First-principles data

formula; symmetry; case; theory; calculated minimum direct band gap [eV]; experimental value
tetragonal TaO2F; #123; +1.5% uniaxial strain along [110], other dimensions held; GW (G₀W₀@PBE); 3.798; unstrained TaO2F (Pm-3m): optical gap 4.1 eV (powder, diffuse reflectance)
tetragonal PbTi2SnO6; #123; -; HSE; 2.325; -
orthorhombic Sr2LaNbO6; #25; -1.5% biaxial strain in the (001) plane; PBE0@PBE; 5.162; -
orthorhombic Cs2HgSe2; #55; -; GGA-PBEsol; 1.894; band gap 2.9 eV (powder, diffuse reflectance)
cubic double perovskite Ba2CaMoO6; -; -1.5% biaxial strain in the (001) plane; HSE06@PBE; 3.966; -
WS2; -; atomically thin sheet; r2SCAN+SOC; 1.663; -
Sn2BiTaO6; Pmm2; -; rev-vdW-DF2; 1.709; -
rhombohedral ordered Ga0.5Al1.5O3; #148; +1% biaxial strain in the (0001) plane; GLLB-SC; 7.551; Ga0.5Al1.5O3 (alloy, R-3c): band gap 7.88 eV (film, XPS energy-loss onset)
monoclinic In4GeO8; #12; -; HSE; 2.941; -
rhombohedral Na2BiSbO6; #146; -; GGA-PBE; 1.612; -
cubic BaTiO3; Pm-3m; +2% uniaxial strain along [001], other dimensions held; GW (G₀W₀@PBE); 3.153; unstrained BaTiO3 (Pm-3m): band gap 3.41 eV (thermal gap from high-temperature equilibrium conductivity (above 600 C), conductivity minimum vs PO2)
zinc-blende ZnS; F-43m; +1.5% biaxial strain in the (001) plane; GW (G₀W₀@PBE); 3.018; unstrained ZnS (sphalerite, F-43m): band gap 3.6 eV (at Γ)
rhombohedral Li9P2N; #166; -; GW (G₀W₀@PBEsol); 2.243; -
rhombohedral ScBiAl2O6; #146; +3% biaxial strain in the (0001) plane, other dimensions held; r²SCAN; 3.435; -
Cd5ZnS6; R3; -3% biaxial strain in the (0001) plane; GLLB-SC; 2.464; -
tetragonal Sr2ZrSnO6; #123; at 6 GPa; DFT-LDA; 2.812; -
alpha-MgSO4; -; -1.5% biaxial strain in the (001) plane, other dimensions held; HSE06@PBE; 8.184; -
HfSe2; -; atomically thin sheet; HSEsol; 2.230; -
tetragonal K2PbZnBr6; #123; at 1.5 GPa; GGA-PBE; 1.911; -
TiSiC2; R3m; +2% uniaxial strain along [0001]; GW (G₀W₀@PBE); 1.846; -
tetragonal ordered Ba0.5Ca0.5HfO3; #123; -; RPBE; 3.812; -
GeSi2N4; P21/m; -; GGA-PBE; 3.903; -
AlGaN2; P3m1; -; HSEsol; 3.969; -
trigonal Al2InGa3As6; #157; +1.6% biaxial strain in the (0001) plane; HSE06@PBE; 0.952; -